Computed values

A nanosheet of Ti2S2TeSe was studied in GGA-PBEsol (remark: doubtful: the cell and its end members may not have kept one structure), where its mixing enthalpy ΔH_mix with respect to TiSSe and TiSTe in the same 2D structure equals -9.944 meV per atom. The H_i^0 defect in W3MoSi8 (C2/m, no. 12) (simulation box of 36 atoms) was studied in GGA-PBE, where its density of states within about 0.4 eV of the Fermi energy equals 0.146 states/eV per atom. Within RPBE, HfTiO4 (P2/c, no. 13) (remark: doubtful: it includes the strain energy of another functional's geometry) is found to have a formation energy from the elements of -3.12 eV/atom. Experimentally, HfTiO4 (orthorhombic alpha-PbO2 type, disordered, Pbcn) has a formation enthalpy of -2034 kJ/mol (powder, 298 K, oxide-melt solution calorimetry with tabulated oxide enthalpies). Within revPBE, a film with its surfaces parallel to the (110) planes of CuSe (~8 Å thick, outermost Se replaced by Te) is found to have a WF of 4.91 eV. 2H-MoSe2 was studied in HSEsol, where its calculated widest band gap in the vicinity of the Fermi level equals 1.328 eV and its calculated energy gap between occupied and unoccupied states equals 1.328 eV. Measurements on MoSe2 (P63/mmc) find a band gap of 1.1 eV (2H, indirect, bulk). The V_Au^0 defect in AuMn (Pm-3m, no. 221) (Au-rich limit, 32-atom supercell) was studied in GGA-PBEsol, where its formation energy equals 1.59 eV. The V_O^0 defect (next to 2 Si) in TiSi2O6 (C222, no. 21) (36-atom supercell, referenced to the pure elements) was studied in r2SCAN meta-GGA, where its formation energy equals 5.86 eV. Within LAK, a neutral As-on-Sb antisite (site 3 of 3) in Al2AsSb (P1) (24-atom cell, from the pure elements) (remark: doubtful: it includes the strain energy of another functional's geometry) is found to have a formation energy of -0.99 eV.